Simulation summary

| formula | space group | system | theory | remark | result | experimental value |
|---|---|---|---|---|---|---|
| B2 KI | - | - | SevenNet-l3i5+D3(BJ) (machine-learned potential) | - | mean atomic volume 38 Å^3/atom | KI (Fm-3m): volume = 44.09 Å³/atom (diffraction) |
| realgar (AsS) | P2_1/c | [010], [001] shear strain component = +1.8% | DFT-LDA | - | m_e* 0.79 m_e | - |
| WVO4 | Pmma | spins ferromagnetic | RPBE | - | N(E) within ~0.4 eV of E_F 0.488 states/eV per atom; spin polarization P close to the Fermi level 31.48 %; highest spin magnetic moment among all atomic sites 1.380 μ_B | - |
| Hg6S5Se | P3m1 | - | GGA-PBEsol | - | mean atomic volume 26 Å^3/atom | - |
| wurtzite GaP | P6_3mc | - | r2SCAN0 | - | calculated energy band gap 3.0 eV | GaP (P63mc): band gap = 2.19 eV (nanostructure, film, 10 K, photoluminescence excitation) |
| AgZn2InSe4 | I-42m | - | GGA-PBEsol | - | formation energy from the elements -0.5 eV per atom | - |
| Zn4MgO5 | R3m | (0001)-plane biaxial strain: -0.75% | DFT-LDA | - | mean atomic volume 11 Å^3/atom | - |
| HfSSe | - | isolated sheet, biaxial in-plane strain ε = -0.5% | PET-MAD-S 1.6 (machine-learned potential) | - | lowest ω_opt(Γ) (< 0 if imaginary) 116.6 cm⁻¹ | - |
| Fe | Fm-3m | - | GGA-PBEsol | doubtful | mean atomic volume 10 Å^3/atom | Fe (Im-3m): volume = 11.70 Å³/atom (8 K, diffraction) |
| PtLaSb | F-43m | - | GGA-PBEsol | - | Hill-averaged shear modulus G_H 32.99 GPa; VRH Young's modulus 88.87 GPa; C11 166.9 GPa; C12 61.68 GPa; C44 23.92 GPa | - |
| Ba3Ti2SnO9 | Cmm2 | - | SevenNet-l3i5 (machine-learned potential) | - | Hill-averaged shear modulus G_H 81.01 GPa; VRH Young's modulus 200.2 GPa; ν_H 0.236; v_L (polycrystal) 6.168 km/s; polycrystalline shear wave velocity 3.626 km/s; Debye temperature from elastic wave velocities 498.4 K | - |
| AlScO3 | R32 | - | rev-vdW-DF2 | - | calculated energy band gap 4.4 eV | - |
| rutile NiF2 | P42/mnm | +1.6% uniaxial strain along [110], other dimensions held | PBEsol+U | - | calculated energy band gap 4.5 eV | unstrained NiF2 (P42/mnm): band gap = 9.0 eV |
| Pt2SeTe3 | P-1 | - | rev-vdW-DF2 | - | calculated energy band gap 0.0 eV | - |
| AlGa3N4 | P3m1 | (10-10)-plane biaxial strain: -0.5% | GW (G0W0 from PBE) | - | calculated energy band gap 3.7 eV | Al0.25Ga0.75N (alloy): optical gap = 4.2 eV (film, nanostructure, 10 K, approximate absorption edge, waveguide layer in GaN quantum dot heterostructure, photoluminescence excitation) |
| SnGe | I-4m2 | - | r²SCAN | without LO-TO splitting | maximum zone-center phonon frequency (no LO-TO splitting) 242 cm⁻¹ | - |
| PtSnS4 | P3m1 | (0001)-plane biaxial strain: -0.8% | DFT-LDA | - | calculated energy band gap 0.6 eV | - |
| Rh6WTa | P4/mmm | - | vdW-DF-cx | - | N(E) within ~0.2 eV of E_F 0.571 states/eV per atom | - |
| NiRu3 | P-6m2 | (0001)-plane biaxial strain: +1% | GGA-PBE | - | ε_⊥ (normal to the (0001) plane) -0.577 % | - |
| Tl3ClBr2 | P-6m2 | (0001)-plane biaxial strain: -1.2% | GGA-PBEsol | - | calculated lowest direct band-gap energy E_dir 2.035 eV | - |
| NiPdSi | P-62m | - | DFT-LDA | - | formation energy from the elements -0.7 eV per atom | - |
| PbGeSi14 | P-42m | - | GGA-PBE | without LO-TO splitting | maximum zone-center phonon frequency (no LO-TO splitting) 477 cm⁻¹ | - |
| NbTaLi2O6 | C2 | (001)-plane biaxial strain: -3% | GGA-PBE | - | longest Nb–neighbour distance in the first coordination sphere 2.024 Å; ε_⊥ (normal to the (001) plane) -0.981 % | - |
| Fe5ZnO8 | Cm | - | PBE+U | - | lattice parameter along the a axis 10.43 Å; lattice parameter b 6.064 Å; unit cell dimension c 6.044 Å; conventional unit cell angle β 125.4 ° | - |
| GaInSb2 | Ima2 | - | WC | - | formation energy from the elements -0.1 eV per atom | - |
| AlScLa2O6 | P4/mbm | - | RPBE | doubtful: it includes the strain energy of another functional's geometry | formation energy from the elements -3.3 eV per atom | - |
| AlYBN3 | P3m1 | - | rev-vdW-DF2 | - | formation energy from the elements -0.7 eV per atom | - |
| Ta4ZrC5 | C2/m | (001)-plane biaxial strain: +1.6% | r²SCAN | - | N(E) within ~0.2 eV of E_F 0.279 states/eV per atom; ΔE vs. the undeformed cell 12.57 meV/atom; average in-plane stress (tensile positive) 10.58 GPa | - |
| GaInMn6C2 | P4/mmm | +3% (001) biaxial strain, out-of-plane dimension fixed | MACE-MPA-0 (machine-learned potential) | - | ΔE vs. the undeformed cell 23.20 meV/atom; average in-plane stress (tensile positive) 9.475 GPa | - |
| Co3MgO4 | P2/m | -1.2% [010] uniaxial strain | GGA-PBEsol | - | longest Mg–neighbour distance in the first coordination sphere 2.080 Å; average transverse strain 0.342 % | - |
| D022 Al3Ta | - | - | PET-OMat-S (machine-learned potential) | - | formation energy from the elements -0.3 eV per atom | formation enthalpy = -26.1 kcal/mol (298 K) |
| SnSi4C5 | I-4m2 | - | r²SCAN | doubtful: it includes the strain energy of another functional's geometry | formation energy from the elements -0.1 eV per atom | - |